| Formula | Space group | System | Functional | Remark | Result | experimental value |
|---|---|---|---|---|---|---|
| CaScZn4 | Pmmm, #47 | -1% (001) biaxial strain | PET-MAD-S 1.6 (machine-learned potential) | - | strain-induced change in total energy 1.429 meV/atom; average in-plane stress (tensile positive) -1.241 GPa | - |
| CoB | P63/mmc | - | DFT (PBEsol) | without LO-TO splitting | highest-frequency Γ mode without LO–TO splitting 766 cm-1 | - |
| V2AlC | R3m | - | DFT (PBEsol) | - | lowest zone-centre optic mode frequency (negative when imaginary) 186.5 cm-1; basal-plane ρ_e-ph at room temperature 11.97 micro-ohm cm; phonon-limited electrical resistivity ρ_c at room temperature 54.77 micro-ohm cm; λ_e-ph 0.265; 300 K electron mean free path 8.132 nm | V2AlC (P63/mmc): resistivity 80 μΩ cm (polycrystal, 295 K, four-probe) |
| yavapaiite-type BaHfP2O8 | - | +1.5% uniaxial deformation along [001] | DFT (LDA) | - | calculated min. direct gap 4.836 eV | - |